DFT results

| Compound | Space group | Case | Method | Remark | Result | experiment |
|---|---|---|---|---|---|---|
| Bi1 O4 Sc1 | No. 65 | - | GW (G0W0@HSE06) | - | calculated direct band gap 2.415 eV; median energy of optical excitations 8.850 eV | - |
| Ge1 Pt3 Si2 Ti3 | No. 44 | - | TPSS | - | calculated direct band gap 1.071 eV | - |
| As6 Ga7 P1 | No. 160 | keeping the Al$_{7}$PAs$_{6}$ lattice | r²SCAN | - | calculated direct band gap 1.022 eV | - |
| C2N2S3 | Pnma | at 4 GPa | r2SCAN+D3(BJ) | - | calculated direct band gap 2.566 eV | - |
| AlPS2Se2 | P1 | - | HSE | - | calculated direct band gap 3.152 eV; hole eff. mass (directional harmonic avg.) 0.961 m₀; isotropic shear modulus μ (Hill approximation) 15.46 GPa; Young's modulus (Voigt–Reuss–Hill average) 37.61 GPa; Poisson's ratio (Hill) 0.216; polycrystalline longitudinal sound velocity 3.722 km/s | - |
| Li4 Na2 O6 U1 | No. 164 | - | r²SCAN | - | calculated direct band gap 2.473 eV | - |
| Au1 K1 P1 Se3 | No. 12 | +2.4% uniaxial strain parallel to [100] | mBJ | - | calculated direct band gap 1.900 eV | unstrained Au1 K1 P1 Se3 (C2/m): band gap = 1.93 eV (powder, 295 K, diffuse reflectance absorption edge) |
| C$_{2}$H$_{6}$Cl$_{5}$SeTa | No. 36 | strained +2.25% in shear between [001] and [100] | HSE06+D3(BJ) | doubtful: the cell may not be fully relaxed | calculated direct band gap 3.252 eV | - |
| Cd2 S2 Se1 Zn1 | No. 156 | at p = 3 GPa | GW (G0W0@LDA) | - | calculated direct band gap 1.190 eV | - |
| Cd4 S1 Se1 Te2 | No. 82 | - | HSE | - | calculated direct band gap 1.499 eV | - |
| Br1 I1 Sn1 | No. 62 | (001) in-plane biaxial strain of +1% | HSE | - | calculated direct band gap 3.066 eV | - |
| Bi1 La1 O4 | No. 15 | +0.5% uniaxial strain parallel to [010] | GGA-PBEsol | - | calculated direct band gap 0.958 eV | - |